Calculated properties

[vdW-DF-C09] Ga2Al2P3Sb (Amm2): calculated gap between the highest occupied and lowest unoccupied levels = 0.198 eV
[LDA] (100) Mg2CdZn2Se5 surface (Imm2), 4.1 Å thick layer: electron affinity = 3.6 eV
[r²SCAN] NbMo3S8, neutral molybdenum vacancy (VMo) (site 3 of 3) in a sheet, 36 atoms/cell: work function Φ = 6.0 eV
[BLYP] LaIrSb (P31m), neutral iridium vacancy (VIr) (next to 6 La and 3 Sb), 27 atoms/cell: electronic DOS in a window of about ±0.4 eV centered on the Fermi energy = 0.510 states/eV per atom
[PBEsol] YRhPt (Imma), neutral rhodium antisite on the platinum site (RhPt), 36 atoms/cell (remark: doubtful: it relaxed to a cell whose proportions differ from the given one's by over 8%): electronic DOS in a window of about ±0.4 eV centered on the Fermi energy = 0.739 states/eV per atom
[r²SCAN] Cs3RbK2Sb2 (P3m1) (remark: without LO-TO splitting): ω_max(Γ) = 115 cm⁻¹
[r²SCAN] (010) LiLa2NbO6 surface (P2_1/c), 5.8 Å thick layer: electron affinity = 1.5 eV
[r²SCAN+rVV10] (001) HgCd2 surface (I4/mmm), 17.3 Å thick layer (remark: doubtful): electronic DOS in a window of about ±0.2 eV centered on the Fermi energy = 0.422 states/eV per atom
[PBEsol] Ti5WMn4 (P4/mmm): lowest ω_opt(Γ) (< 0 if imaginary) = 46.20 cm⁻¹
[HSE06] InBiSe2 (R3m), (11-20) surface, 8.4 Å film: calculated minimum direct band gap = 1.879 eV
[LDA] (100) Ga2AlAs3 surface (C2), 12.0 Å thick layer: ionization energy = 5.2 eV
[PBEsol] Ti5MoC4Si2 (P3m1), neutral silicon vacancy (VSi) (next to 6 Ti), 48 atoms/cell: electronic DOS in a window of about ±0.4 eV centered on the Fermi energy = 0.390 states/eV per atom
[HSE06] PdCuAl2 (Fm-3m), Ni substituting for Pd, 1 in 8: electronic DOS in a window of about ±0.4 eV centered on the Fermi energy = 0.170 states/eV per atom
[PBEsol] In2AlPAs2 (P-3m1), neutral P interstitial, 24-atom cell, from the pure elements: formation energy E_f = 0.5 eV
[HSEsol] (11-20) CuAlSe2 surface (R3m), 11.9 Å thick layer (remark: doubtful: this k-mesh is coarse for a metal): ionization energy = 5.5 eV
[PBEsol+DMFT] MnRu2As (Fm-3m), neutral ruthenium vacancy (VRu), 32 atoms/cell: largest paramagnetic-state d-shell local moment at long times = 3.644 μ_B, highest instantaneous on-site magnetic moment of the d electrons = 3.786 μ_B
[HSE06] AlB2 (P-3m1), rhenium-for-aluminum substitution (ReAl), 1-in-18 replacement: substitutional energy = -0.1 eV
[PBEsol] Sr2PdNiAs4 (Amm2): B0 = 81 GPa
[r²SCAN+rVV10] VPt2Pd (P4/mmm), neutral palladium vacancy (Vac_Pd), 32 atoms/cell: electronic DOS in a window of about ±0.4 eV centered on the Fermi energy = 0.852 states/eV per atom, spin polarization near EF = 59.85 %, total spin magnetic moment of the cell = 10.08 μ_B, highest spin moment of any atom = 1.811 μ_B
[CHGNet 0.3.0 (machine-learned potential)] (101) ScTa4Fe5 surface (P4/mmm), 8.9 Å thick layer: surface energy σ = 1.7 J m-2
[r²SCAN] D022 VPt3 (I4/mmm), silicon-for-vanadium substitution (Si_V), 1-in-8 replacement (remark: doubtful): electronic DOS in a window of about ±0.4 eV centered on the Fermi energy = 0.833 states/eV per atom, spin polarization near EF = 24.14 %, total spin magnetic moment of the cell = 5.809 μ_B, highest spin moment of any atom = 1.384 μ_B
[r²SCAN] (11-20) KVSe2 surface (P6_3/mmc), 3.5 Å thick layer (remark: doubtful: the cells may differ in a second way, such as a distortion that only some of them made, so their differences needn't come from the stated change): calculated Eg = 0.4 eV
[r²SCAN+D3(BJ)] (110) CsKAgSb surface (Ama2), 12.8 Å thick layer: electron affinity = 2.6 eV
[r²SCAN] Ti2NiZn5 (I4/mmm), (100) surface, 9.6 Å film (remark: doubtful): surface energy σ = 1.5 J m-2
[r²SCAN+rVV10] Nb2RhCo (P4/mmm): formation energy from the elements = -0.2 eV atom⁻¹
[PBEsol+DMFT] IrNiSi (P4/nmm): largest paramagnetic-state d-shell local moment at long times = 0.090 μ_B, highest instantaneous on-site magnetic moment of the d electrons = 0.985 μ_B, mass enhancement factor = 1.147
[HSE06] CoNi3 (R-3m): magnetic moment per atom = 1.1 μB/atom; vs observed: CoNi3 (alloy, Fm-3m): saturation moment per atom 0.9625 μB (magnetic induction)
[r²SCAN+D3(BJ)] TaSnS2Se2 (P-3m1), Sb substituting for S, 1 in 8: substitutional energy = 2.3 eV
[optB88-vdW] Mo3VSe3Te5 (P3m1), Cr substituting for Mo (site 2 of 3), 1 in 9 (remark: doubtful: it includes the strain energy of another functional's geometry): substitutional energy = 0.8 eV
[r²SCAN] Ca2CoNiN2 (Pmmm), Fe substituting for Co, 1 in 4 (remark: doubtful): spin polarization near EF = -20.81 %, total spin magnetic moment of the cell = 6.502 μ_B, highest spin moment of any atom = 2.606 μ_B
[r²SCAN] MgSc2In (Fm-3m), zinc-for-magnesium substitution (ZnMg), 1-in-8 replacement: electronic DOS in a window of about ±0.4 eV centered on the Fermi energy = 0.725 states/eV per atom
[HSE06] Ti2WRu (P4/mmm), (110) surface, 6.5 Å film: work function Φ = 4.6 eV